DFT-r2SCAN run on Zr2PdIn8 (P4/mmm), non-spin-polarized finished: formation energy per atom = -0.32 eV atom⁻¹
DFT-r2SCAN run on ZrPbGeTe (P4/nmm) finished: crystallographic density Dx = 7.97 g/cm3, formation energy ΔEcp relative to the most competing phases = 73 meV/atom, cohesive energy = 4.28 eV atom⁻¹, density of states at the Fermi level = 0.44 per eV per atom
DFT-r2SCAN run on ZnSi2S5 (C222) finished: atomic volume = 22.1 A^3/atom
DFT-PBE run on YHSe (P-62m) finished: atomic volume = 17.9 A^3/atom
DFT-r2SCAN run on NdRh6TlB2 (Fm-3m) finished: crystallographic density Dx = 11.17 g/cm3, formation energy ΔEcp relative to the most competing phases = 41 meV/atom, density of states at the Fermi level = 0.64 per eV per atom
DFT-r2SCAN run on Ca3EuH8 (Cmmm) finished: formation energy per atom = -0.64 eV atom⁻¹
r2SCAN+U run on CaMnBr4 (Fdd2) finished: atomic volume = 29.9 A^3/atom
r2SCAN+U run on LiAgCr2O4 (P-3m1) finished: frozen-geometry energy gain of ferromagnetic over antiparallel order = -29.3 meV per magnetic atom, change in E_AFM − EFM per 1% volume expansion = 3.42 meV per magnetic atom, volume expansion with ferromagnetically aligned spins relative to antiferromagnetically aligned spins = 0.87 %, moment magnitude with parallel spin alignment relative to that with antiparallel alignment = 1.02, −Δ(EFM − E_AFM)/(EFM − E_AFM) for a 1% volume increase = 11.7 %, stabilisation energy of antiparallel over parallel spin order on the same fixed structure = 29 meV per magnetic atom
r2SCAN+D4 run on 2H-NbS2 finished: formation energy per atom = -1.24 eV atom⁻¹; vs expt.: NbS2 (phase not stated): formation enthalpy = -356 kJ/mol (298.15 K)
DFT-r2SCAN run on EuNbO4 (P2/c) finished: formation energy per atom = -3.15 eV atom⁻¹
HSEsol run on Li6TeS2 (P-62m) finished: atomic volume = 16.1 A^3/atom
r2SCAN+U run on Li2CoTcO4 (P-1) finished: formation energy per atom = -1.85 eV atom⁻¹
DFT-HSE06 run on Ag4I3Br (I4/mmm) finished: calculated minimum vertical gap between the valence and conduction bands = 3.13 eV
r2SCAN+U run on Rb2Mn2O3(TeO3)2 (R3m) finished: magnetic moment = 0.00 μB/atom
DFT-r2SCAN run on Mo2MnB2 (P4/mbm) finished: magnetic moment = 0.00 μB/atom
r2SCAN+U run on Mn4OF6 (P4_2/nmc) finished: magnetic moment = 0.00 μB/atom
DFT-r2SCAN run on Na3Mn2NiP3 (Cmme) finished: magnetic moment = 0.00 μB/atom
DFT-r2SCAN run on CsFe2S3 (Cmcm) finished: atomic volume = 26.2 A^3/atom; vs expt.: volume = 25.18 Å³/atom (diffraction)
DFT-PBE run on Li3GaP2 (I-42d), non-spin-polarized finished: calculated minimum vertical gap between the valence and conduction bands = 1.47 eV; vs expt.: Li3GaP2 (Cmce): band gap = 2.18 eV (powder, UV-Vis reflectance)
DFT-PBE run on scheelite-type HfSiO4 (I41/a) finished: magnetic moment = 0.00 μB/atom
r2SCAN+rVV10 run on Li3MnAgBi2 (I2_12_12_1) finished: magnetic moment = 0.00 μB/atom
PBE+U run on MgMn2ReO6 (R3) finished: maximum magnetic moment on an individual atom = 4.18 Bohr magnetons, saturation magnetization = 0.10 T, magnitude of the spin polarisation of the Fermi-level density of states = 100 %, energetic preference for ferromagnetism over the lowest-lying alternative ordering = -23 meV per magnetic atom
DFT-r2SCAN run on Mg3V2O5 (C2/m) finished: maximum magnetic moment on an individual atom = 2.12 Bohr magnetons, saturation magnetization = 0.00 T, energetic preference for ferromagnetism over the lowest-lying alternative ordering = -299.7 meV per magnetic atom
DFT-r2SCAN run on Fe5Pt3 (Cmmm) finished: modulus of elasticity in shear = 57 GPa, modulus of elasticity = 155 GPa
DFT-r2SCAN run on SrCuSF (Cmcm) finished: electronic contribution to the dielectric constant from r2SCAN = 4.91
DFT-r2SCAN run on EuPd2P2 (I4/mmm) finished: formation energy per atom = -0.98 eV atom⁻¹
DFT-r2SCAN run on Co3GeSi2 (Pmc21) finished: crystallographic density Dx = 7.05 g/cm3, formation energy ΔEcp relative to the most competing phases = 47 meV/atom, cohesive energy = 4.87 eV atom⁻¹
DFT-r2SCAN run on Fe7CdN2 (P4/mmm) (remark: the magnetic order is undecided) finished: magnetic moment = 1.83 μB/atom
r2SCAN, calibrated run on CsFeO2 (P6_3mc), element: Fe finished: ⁵⁷Fe Mössbauer isomer shift δ = 0.35 mm/s
rev-vdW-DF2 run on HgCl2 (Pnma) finished: magnetic moment = 0.00 μB/atom
DFT-PBE run on Sc3SnB4 (Pmmm) finished: magnetic moment = 0.00 μB/atom
G0W0 from r2SCAN run on antifluorite Rb2Se (Fm-3m) finished: calculated Eg,dir − Eg (G0W0, no excitonic effects) = 0.31 eV